First-principles data

carbon dioxide (CO₂) (P4₂/mnm), P = 4 GPa / DFT (LDA) / bulk modulus 39 GPa [measured: CO2 (Pa-3) at ambient pressure: bulk modulus = 8 GPa (from measured speeds of sound)]
MgHg₄S₂Se₃ (Imm2) / PET-MAD-S 1.6 (machine-learned potential) / bulk modulus 49 GPa
HfMnCoRh intermetallic (F4̄3m) / PET-OMat-S (machine-learned potential) / bulk modulus 150 GPa
C16H4F6P2S2 (P-1) / r2SCAN+D3(BJ) / bulk modulus 14 GPa
gadolinium copper oxide GdCuO₂ (R3̄m) / DFT (PBEsol) / bulk modulus 123 GPa
Sc3RhCu2Ge3 (Amm2) / SevenNet-l3i5 (machine-learned potential) / bulk modulus 116 GPa
KVN2 (Fd-3m) / DFT (PBEsol) / bulk modulus 110 GPa
HfNbSeTe₃ (Pm) / rVV10 / bulk modulus 33 GPa